First-principles data

We ran TASK on the neutral N_i defect in zirconium triiodide (space group P-31m) (24-atom cell) and found that its total magnetic moment per cell is 1.001 μB and its largest on-site spin moment is 0.319 μB. When the neutral V_Hf defect in C4 Hf2 Nb1 Ta1 (space group R-3m) (32-atom cell) is calculated with SOGGA11, the average DOS within approximately ±0.4 eV of the Fermi level is 0.228 states/eV per atom. When the Sb_Pb defect in Br1 I1 Pb1 (space group Pnma) (1 in 8) is calculated with PBE0-1/3 (remark: doubtful), the calculated largest energy gap near the Fermi level is 2.795 eV. When Rh1 Ta8 (space group I4/mmm) is calculated with EV93, the average DOS within approximately ±0.2 eV of the Fermi level is 0.903 states/eV per atom. When Au3 Pt1 (space group P4/mmm) is calculated with PBEsol, the formation enthalpy is 0.0 eV per atom. We ran HISS on the (110) facet of rock salt strontium sulfide (space group Fm-3m) (10.6 Å film) and found that its calculated band gap is 3.2 eV. When bulk SrS (Fm-3m) is measured, the band gap is 4.1 eV. We ran r2SCAN+rVV10 on an atomically thin sheet of S4 Sn1 Ta1 (space group P2_1/m) (2 layers) and found that its average DOS within approximately ±0.2 eV of the Fermi level is 0.222 states/eV per atom. When Ca4 Co1 Ir1 Ru2 Sn8 (space group Cm) is calculated with WC, the average DOS within approximately ±0.4 eV of the Fermi level is 0.531 states/eV per atom. We ran PET-MAD-S 1.6 (machine-learned potential) on the Ba_Sr defect (site 2 of 2) in Al2 O9 Sr3 Ta1 (space group P-3m1) (1 in 9) and found that its ΔE_sub is 0.5 eV. When As1 C4 P1 Se2 Sn8 (space group Imm2) is calculated with PBEsol, the mass density is 7.210 g/cc, the mean nearest-neighbour (NN) spacing is 2.524 Å, the cell length a is 3.617 Å, the cell length b is 25.53 Å, the cell length c is 6.295 Å and the As–neighbour distance averaged over the 6 closest atoms is 2.777 Å. When the S_Se defect (site 1 of 2) in Bi1 Cu2 O2 Se2 Y1 (space group P4mm) (1 in 8) is calculated with HSEsol, the calculated largest energy gap near the Fermi level is 1.459 eV and the calculated E_gap (HOMO-LUMO) is 1.459 eV. When the (10-10) facet of barium iridate (space group P6_3mc) (9.9 Å film) is calculated with HISS (remark: doubtful), the EA is 4.0 eV. When the neutral V_Co defect (site 2 of 3) in Al6 Co5 Cu1 (space group Cmmm) (36-atom cell) is calculated with r²SCAN (remark: doubtful), the average DOS within approximately ±0.4 eV of the Fermi level is 0.359 states/eV per atom, the spin polarization ratio near the Fermi energy is 5.41 %, the total magnetic moment per cell is 4.465 μB and the largest on-site spin moment is 0.973 μB. When the (11-20) facet of Al2 As3 Ga1 (space group P3m1) (4.0 Å film) is calculated with r²SCAN, the IP is 5.8 eV. We ran SevenNet-l3i5 (machine-learned potential) on the neutral Ge_Fe defect in Ca1 Fe1 Ge2 Mn1 (space group I-4m2) (25-atom cell, from the pure elements) and found that its ΔEf is 0.7 eV. We ran mBEEF on the (110) surface of La2RuPd (space group Fm-3m) (12.6 Å film) and found that its E_vac − EF is 3.0 eV. We ran PBEsol on the (0001) surface of SnTe2 (space group P-3m1) (22.8 Å film) and found that its average DOS within approximately ±0.2 eV of the Fermi level is 0.573 states/eV per atom. We ran r²SCAN on C1 Hf3 N5 Zr3 (space group P3m1) and found that its average DOS within approximately ±0.4 eV of the Fermi level is 0.275 states/eV per atom. When Hf5 N6 Nb1 (space group R32) is calculated with r²SCAN, the average DOS within approximately ±0.4 eV of the Fermi level is 0.277 states/eV per atom. When the (10-10) facet of Ag1 Co2 (space group P-3m1) (4.5 Å film) is calculated with PBEsol, the E_vac − EF is 4.8 eV. When ScAlGe (space group I4/mmm) is calculated with PET-OMat-S (machine-learned potential) (remark: without LO-TO splitting), the ω_max(Γ) is 304 cm-1. We ran PBEsol on Ni5 Si1 (space group C2/m) and found that its average DOS within approximately ±0.4 eV of the Fermi level is 1.299 states/eV per atom, its spin polarization ratio near the Fermi energy is -3.50 % and its largest on-site spin moment is 0.051 μB. When the (11-20) surface of CaHgO2 (space group P63/mmc) (5.3 Å film) is calculated with LDA, the calculated band gap is 2.0 eV. When the neutral Ga_Ru defect in Ga2 Pd1 Ru1 (space group Fm-3m) (32-atom cell, from the pure elements) is calculated with LDA (remark: doubtful: it includes the strain energy of another functional's geometry), the ΔEf is 1.2 eV.